Simulation summary

formula & space group & system & theory & result & experiment \\
\hline
trigonal AgRhIr2 & #156 & - & DFT-PBEsol & elastic constant C13 145.9 GPa; elastic constant C33 420.7 GPa; elastic constant C44 63.35 GPa; Drude plasma energy (mean over directions) 7.127 eV; Drude plasma energy (in the basal plane) 7.742 eV; Drude plasma energy (along c) 5.703 eV & - \\
greenockite (CdS) & - & 3 GPa & DFT-PBEsol & elastic constant C13 60.68 GPa; elastic constant C33 105.9 GPa; elastic constant C44 12.67 GPa; Poisson's ratio (Hill average) 0.409; longitudinal speed of sound in a polycrystal 4.322 km/s; transverse speed of sound in a polycrystal 1.699 km/s & CdS (P63mc) at ambient pressure: C13 = 51 GPa, C33 = 93.8 GPa, Poisson's ratio = 0.38, longitudinal speed of sound = 4.5 km/s (single crystal, 300 K, piezoelectrically active mode); CdS (hexagonal, point group 6mm, P63mc) at ambient pressure: transverse speed of sound = 1800 m/s (single crystal, shear mode); CdS (wurtzite, P63mc) at ambient pressure: C44 = 15.04 GPa \\
hexagonal Ga2Y & #191 & - & DFT-PBEsol & elastic constant C13 46.22 GPa; elastic constant C33 96.88 GPa; elastic constant C44 62.71 GPa; Poisson's ratio (Hill average) 0.208; longitudinal speed of sound in a polycrystal 5.051 km/s; transverse speed of sound in a polycrystal 3.065 km/s & - \\
tetragonal Ru2AgTi & #119 & - & DFT-PBEsol & elastic constant C13 180.0 GPa; elastic constant C33 320.8 GPa; elastic constant C44 132.4 GPa; Drude plasma energy (mean over directions) 3.828 eV; Drude plasma energy (in the basal plane) 4.140 eV; Drude plasma energy (along c) 3.111 eV & - \\
trigonal Sn2PdAg & #164 & - & DFT (r2SCAN) & elastic constant C13 63.01 GPa; elastic constant C33 137.9 GPa; elastic constant C44 43.55 GPa; Drude plasma energy (mean over directions) 6.912 eV; Drude plasma energy (in the basal plane) 7.438 eV; Drude plasma energy (along c) 5.716 eV & - \\
hexagonal Ga2AgTi & #187 & - & DFT (r2SCAN) & elastic constant C13 77.71 GPa; elastic constant C33 209.2 GPa; elastic constant C44 64.04 GPa; Poisson's ratio (Hill average) 0.277; longitudinal speed of sound in a polycrystal 4.969 km/s; transverse speed of sound in a polycrystal 2.760 km/s & - \\
RuIrGeV & P4mm & - & DFT-PBEsol & elastic constant C13 215.7 GPa; elastic constant C33 332.0 GPa; elastic constant C44 71.92 GPa; Drude plasma energy (mean over directions) 5.893 eV; Drude plasma energy (in the basal plane) 5.833 eV; Drude plasma energy (along c) 6.011 eV & - \\
wurtzite BAs & #186 & - & DFT-PBEsol & elastic constant C13 28.46 GPa; elastic constant C33 375.5 GPa; elastic constant C44 107.0 GPa; Poisson's ratio (Hill average) 0.149; Vickers hardness (empirical estimate) 19.58 GPa; longitudinal speed of sound in a polycrystal 7.760 km/s & BAs (F-43m): Knoop hardness = 19 GPa; BAs (cubic, F-43m): Poisson's ratio = 0.22 \\
rhombohedral In2ScYN4 & #166 & - & DFT-PBEsol & elastic constant C13 98.48 GPa; elastic constant C33 327.9 GPa; elastic constant C44 76.82 GPa; Poisson's ratio (Hill average) 0.276; longitudinal speed of sound in a polycrystal 6.731 km/s; transverse speed of sound in a polycrystal 3.744 km/s & - \\
tetragonal ordered Ge0.5Si0.5C & #115 & +0.5% strain applied along the [001] axis & DFT-PBEsol & elastic constant C13 123.7 GPa; elastic constant C33 353.6 GPa; elastic constant C44 211.7 GPa; energy relative to the unstrained cell 0.224 meV/atom; uniaxial stress, positive in tension 1.451 GPa; Poisson's ratio (Hill average) 0.176 & - \\
trigonal ZnBeS2 & #156 & +1% strain applied along the [0001] axis & DFT-PBEsol & elastic constant C13 42.73 GPa; elastic constant C33 188.1 GPa; elastic constant C44 37.94 GPa; energy relative to the unstrained cell 0.789 meV/atom; uniaxial stress, positive in tension 1.713 GPa; Poisson's ratio (Hill average) 0.273 & - \\
InBN2 & P-4m2 & - & DFT-PBEsol & elastic constant C13 155.2 GPa; elastic constant C33 428.6 GPa; elastic constant C44 118.6 GPa; Poisson's ratio (Hill average) 0.279; longitudinal speed of sound in a polycrystal 7.590 km/s; transverse speed of sound in a polycrystal 4.202 km/s & - \\
B2NP & P3m1 & - & GFN1-xTB (tight binding) & elastic constant C13 80.10 GPa; elastic constant C33 621.4 GPa; elastic constant C44 149.1 GPa; Poisson's ratio (Hill average) 0.184; Vickers hardness (empirical estimate) 26.32 GPa; longitudinal speed of sound in a polycrystal 12.08 km/s & - \\
trigonal VMoC & #156 & constrained to the TaVC lattice & DFT-PBEsol & elastic constant C13 83.35 GPa; elastic constant C33 335.0 GPa; elastic constant C44 93.01 GPa; Drude plasma energy (mean over directions) 4.881 eV; Drude plasma energy (in the basal plane) 4.660 eV; Drude plasma energy (along c) 5.295 eV & - \\
tetragonal W2TaTi & #99 & - & DFT (r2SCAN) & elastic constant C13 160.9 GPa; elastic constant C33 270.0 GPa; elastic constant C44 65.60 GPa; Drude plasma energy (mean over directions) 6.383 eV; Drude plasma energy (in the basal plane) 6.863 eV; Drude plasma energy (along c) 5.294 eV & - \\
trigonal Sn2CuAg & #164 & - & DFT (r2SCAN) & elastic constant C13 49.45 GPa; elastic constant C33 119.1 GPa; elastic constant C44 35.41 GPa; Drude plasma energy (mean over directions) 7.561 eV; Drude plasma energy (in the basal plane) 8.128 eV; Drude plasma energy (along c) 6.273 eV & - \\